Calculated properties

At the DFT (LDA) level, Br at the Cl position in ClTl (#63) (1 in 12) shows a calculated widest gap near the Fermi level of 2.146 eV and a calculated gap between filled and empty levels of 2.146 eV. When undoped ClTl (Pm-3m) is measured, the band gap is 3.2 eV (single crystal, luminescence excitation spectra).
At the DFT (r2SCAN) level, C5Hf4Ta (#87) shows a density of states within about 0.4 eV of the Fermi level of 0.162 states/eV per atom.
At the DFT-PBE level, P at the Ge position (site 1 of 4) in Ge4Sn (#12) (6.25% P) shows a lattice constant a of 13.88 Å, a lattice constant b of 4.240 Å, a lattice constant c of 10.23 Å, a mean distance from the doped site to its 4 nearest neighbours of 2.516 Å and a change in volume per atom of -0.004 %.
According to DFT-PBEsol, Mo at the Nb position in KLi4NbO5 (#2) (1 in 4) has a net spin moment of the cell of 1 μB.
According to DFT-PBEsol, a (100) slab of HfNiSi2 (#31) (3.9 Å film) (remark: doubtful) has a work function of 4.34 eV.
At the DFT-PBE level, the (11-20) surface of BiSb (R3m) (4.5 Å film) shows an electron affinity of 4.31 eV.
According to DFT-PBEsol, Ga at the Ge position (site 1 of 5) in Ge5N8Si (#6) (1 in 10) (remark: doubtful) has a net spin moment of the cell of 0.017 μB and a largest spin moment on one atom of 0.133 μB.
According to DFT-PBE, the (100) surface of orthorhombic SrSnO3 (Pnma) (5.8 Å film) has an electron affinity of 3.38 eV.
At the r2SCAN+D3(BJ) level, a (10-10) slab of wurtzite AlAs (#186) (7.0 Å film) shows an ionization energy of 5.66 eV. When AlAs (F-43m) is measured, the ionisation energy is 6 eV.
At the DFT (LDA) level, a neutral vacancy on the Si sublattice (site 6 of 7) in GeSi7 (#160) (32-atom cell) shows a calculated gap between filled and empty levels of 0.000 eV.
According to PET-OMAD-S (machine-learned potential), As at the P position (8-fold site) in monoclinic P2W (1 in 24) has a substitution energy of 0.61 eV.
According to PW91, Fe at the Co position in delafossite CoO2Pd (#166) (25% Fe) has a density of states within about 0.4 eV of the Fermi level of 0.441 states/eV per atom, a spin polarisation near the Fermi level of -41.64 % and a largest spin moment on one atom of 1.015 μB.